compound; space group; experimental value; theory; remark; result
tetragonal Rh₄Zn₃Ga; I4/mmm, no. 139; -; r2SCAN meta-GGA; -; bulk modulus K 202 GPa
monoclinic K₂PtI₄Cl₂; C2/m, no. 12; -; HSE06 hybrid DFT; -; calculated band gap 1.3 eV
BaHg2Tl2; P42/mnm; -; r2SCAN meta-GGA; -; Fermi-level density of states 0.42 per eV per atom
monoclinic Bi₂RuO₅; P2₁/c, no. 14; -; r2SCAN meta-GGA; -; "average QTAIM atomic volume of Bi 19.8 Å³; average QTAIM atomic volume of Ru 11.1 Å³; average QTAIM atomic volume of O 13.5 Å³"
rhombohedral BaCa₂Zn₂Si₂; R3̄m, no. 166; -; r2SCAN meta-GGA; -; mean imaginary part of the interband dielectric function from 800 to 2500 nm 12
C-type CrP3O9; Cc; volume 11.86 Å³/atom (293 K, diffraction); r2SCAN+U; -; cell volume per atom 12 Å3/atom
monoclinic Pd₂PtTe₆; C2/m, no. 12; -; r2SCAN+rVV10; -; DOS at the Fermi level (SOC included) 0.42 per eV per atom
tetragonal MnAu₂; I4/mmm, no. 139; density 15.33 g/cm³ (body-centred tetragonal, powder, Debye-Scherrer X-ray diffraction); r2SCAN meta-GGA; -; "rigidity modulus 33.3 GPa; Young modulus 92.1 GPa; Poisson ratio (ν) 0.38; ρ_calc 14.8 g cm⁻³; incompressibility K 130 GPa; universal elastic anisotropy index 6.8"
monoclinic Nb₂VS₆; C2/m, no. 12; -; r2SCAN+rVV10; -; "niobium 4d density of states at the Fermi energy per eV per niobium atom 0.43; vanadium 3d density of states at the Fermi energy per eV per vanadium atom 1.63; sulfur 3p density of states at the Fermi energy per eV per sulfur atom 0.13"
orthorhombic V₅Mo₆Al; Cmmm, no. 65; -; r2SCAN meta-GGA; -; "plasma energy 3.66 eV; Fermi velocity vF (rms) 3.07 ×10⁵ m/s; figure of merit ρ0λ 12.8 ×10⁻¹⁶ Ω m²; minimum unscreened plasma frequency 3.00 eV; ωp,max 4.21 eV; ρλ product along the best axis 10.4 ×10⁻¹⁶ Ω m²"
V(CO3)2; I-42d; -; r2SCAN+U; -; formation energy -1.7 eV/atom
monoclinic BaCa₂MnCl₈; P2/m, no. 10; -; HSE06 hybrid DFT; -; magnitude of the largest Mn magnetic moment within atomic spheres 4.51 Bohr magnetons
ferroelectric tin thiohypodiphosphate; -; -; GW (G0W0 from r2SCAN); -; calculated band gap 3.3 eV
tetragonal CaCo₄B₄; P4₂/n, no. 86; -; r2SCAN meta-GGA; -; "average QTAIM atomic volume of Ca 11.7 Å³; average QTAIM atomic volume of Co 10.7 Å³; average QTAIM atomic volume of B 8.9 Å³"
orthorhombic Pt₃Cu₃In₂; Pmmm, no. 47; -; r2SCAN meta-GGA; -; "plasma energy 5.20 eV; Fermi velocity vF (rms) 7.91 ×10⁵ m/s; figure of merit ρ0λ 15.5 ×10⁻¹⁶ Ω m²; minimum unscreened plasma frequency 4.23 eV; ωp,max 5.70 eV; ρλ product along the best axis 14.0 ×10⁻¹⁶ Ω m²"
rhombohedral Y₈Ge₃AsS₄; R3̄m, no. 166; -; r2SCAN meta-GGA; -; "magnitude of the As quadrupole coupling constant 17.0 MHz; highest ν_NQR(As) 8.52 MHz"
cubic Y₄Bi₃; I4̄3d, no. 220; -; r2SCAN+rVV10; -; "plasma energy 0.98 eV; Fermi velocity vF (rms) 2.07 ×10⁵ m/s; figure of merit ρ0λ 118 ×10⁻¹⁶ Ω m²; degree of transport spin polarisation 82 %"
tetragonal CaAg₂P₄O₁₂; P4/nbm, no. 125; -; r2SCAN meta-GGA; -; "B/G ratio 2.69; compressional wave velocity 5.62 km s⁻¹; shear sound velocity 2.80 km s⁻¹; mean acoustic wave velocity 3.14 km s⁻¹; Debye temperature θD 401 K; minimum lattice thermal conductivity κ_min 1.1 W/mK"
monoclinic La₆Ge₂SeS₃; C2/m, no. 12; -; r2SCAN+rVV10; -; cell volume per atom 28 Å3/atom
VNiP; P-62m; -; r2SCAN meta-GGA; metallic, and in good metals electrons carry most of the heat; "B/G ratio 1.68; compressional wave velocity 6.96 km s⁻¹; shear sound velocity 4.01 km s⁻¹; mean acoustic wave velocity 4.45 km s⁻¹; Debye temperature θD 583 K; minimum lattice thermal conductivity κ_min 1.6 W/mK"
C8H5ClN2O2; P21/c; -; r2SCAN+rVV10; -; "minimum H–O interatomic distance 1.00 Å; minimum H–N interatomic distance 1.03 Å; minimum C–H interatomic distance 1.08 Å; minimum C–O interatomic distance 1.24 Å; minimum C–N interatomic distance 1.29 Å; nearest-neighbour spacing d(C–C) 1.38 Å"
C10H9ClN4S; P-1; -; r2SCAN+rVV10; -; cell volume per atom 11 Å3/atom
monoclinic Mg₃Si₂; C2/c, no. 15; -; r2SCAN meta-GGA; -; "rigidity modulus 15.3 GPa; Young modulus 41.9 GPa; Poisson ratio (ν) 0.37; ρ_calc 2.25 g cm⁻³; incompressibility K 44.8 GPa; universal elastic anisotropy index 33"
orthorhombic PbPtO₂; Imma, no. 74; -; r2SCAN meta-GGA; -; "energy above hull (E_hull) 10 meV atom⁻¹; cohesive energy per atom 4.45 eV/atom; ρ_calc 11.69 g cm⁻³; formation energy with SOC -0.843 eV/atom"
tetragonal NbSiP; I4/mmm, no. 139; -; r2SCAN meta-GGA; -; "average QTAIM charge of Nb 1.20 e; average QTAIM charge of Si -0.38 e; average QTAIM charge of P -0.82 e"
RbZn2In2F7; R32; -; r2SCAN meta-GGA; -; "mh* (ab plane) 0.56 m_0; c-axis hole effective mass 1.9 m_0"
rhombohedral perovskite mercury titanate; R3̄c, no. 167; -; r2SCAN meta-GGA; -; "5d-projected electron count per Hg site in the occupied bands 9.9; band center ε_5d − E_VBM of occupied Hg states -5.05 eV; 3d-projected electron count per Ti site in the occupied bands 1.9; band center ε_3d − E_VBM of occupied Ti states -3.46 eV; 2p-projected electron count per O site in the occupied bands 5.0; band center ε_2p − E_VBM of occupied O states -2.54 eV"
rhombohedral CrHfN₂; R3̄m, no. 166; -; r2SCAN meta-GGA; -; "modulus of the Cr atomic spin moment with SO coupling 2.08 Bohr magnetons; net spin magnetic moment including spin–orbit interaction 2.07 μB per formula unit"
triclinic (NH₄)₂Zn₂P₆O₁₈·8H₂O; P1̄, no. 2; -; r2SCAN+rVV10; -; "average QTAIM charge of N -1.18 e; average QTAIM charge of H 0.60 e; average QTAIM charge of Zn 1.47 e; average QTAIM charge of P 3.87 e; average QTAIM charge of O -1.47 e"
orthorhombic LaRh₂Al₃; Cmcm, no. 63; -; r2SCAN meta-GGA; -; "imaginary part of the dielectric constant due to interband transitions at 3 eV 8.7; imaginary part of the dielectric constant due to interband transitions at 5 eV 7.9"
trigonal Tl₂Pb₂Ge₂O₇; P3̄m1, no. 164; -; r2SCAN meta-GGA; -; average electron effective mass 0.49 m_0
tetragonal Nb₄MoMn₅; P4/mmm, no. 123; -; r2SCAN meta-GGA; -; cell volume per atom 15 Å3/atom